DFT results

## GdRu2Si2 (I4/mmm)
DFT-r2SCAN results
shear elastic modulus: 86.8 GPa
Young's modulus (Y): 220 GPa

## RbLuF4 (P-6)
DFT-HSE06 results
calculated electronic band gap: 8.78 eV

## Li2CuSi (F-43m)
DFT-r2SCAN results
average volume per atom: 12.2 Å3/atom

## Ba2S3 (I41md)
r²SCAN+rVV10 results
ΔH_f: -1.96 eV atom⁻¹

## FeAsO4 (I41md)
r²SCAN+rVV10 results
density: 5.54 g/cm^3
cohesion energy: 4.69 eV atom⁻¹
measured: FeAsO4 (monoclinic, P21/c): density = 4.32 g/cm³ (single crystal, specific gravity)

## KBiP2S6 (P21)
G0W0 with spin-orbit coupling results
calculated electronic band gap: 2.78 eV
measured: band gap = 2.3 eV (powder, 295 K, UV-vis diffuse reflectance)

## V2Be3B (Cmcm)
DFT-r2SCAN results
maximum local magnetic moment: 0.09 Bohr magnetons
magnetisation μ_0M: 0.05 T
abs(P(E_F)): 16 %

## NaLi2F3 (Cmc21)
DFT-HSE06 results
net magnetic moment μ: 0.00 μB per atom

## CaMn2F6 (C2/m), ion: F, by: vacancy
the learned potential PET-OMat (on structures that it relaxed and DFT didn't) results
E_m for F vacancy migration (ML potential): 0.38 eV

## Fe2GeSe5 (C2)
BEEF-vdW results
density: 4.52 g/cm^3

## LaIr2Si2 (I4/mmm)
the RPA on formation and cohesion (on PBEsol's orbitals) results
RPA formation energy: -1.03 eV atom⁻¹

## Ba3Nb4O13 (I4/mmm)
DFT-r2SCAN results
net magnetic moment μ: 0.00 μB per atom

## La3Mn2As2F7 (C2/m)
r²SCAN+U results
average volume per atom: 20.6 Å3/atom

## NaCoSe (Pmma)
DFT-r2SCAN results
net magnetic moment μ: 0.00 μB per atom

## Pb2TiReO6 (P-1)
DFT-r2SCAN results
average volume per atom: 12.5 Å3/atom

## Mg4ZnO5 (R-3m)
the Bethe-Salpeter equation (on r²SCAN's bands) results
S_1 exciton binding energy (BSE): 0.673 eV
energy of the first bright exciton relative to the lowest singlet exciton: 609 meV
singlet–triplet exchange splitting of the lowest exciton: 103.6 meV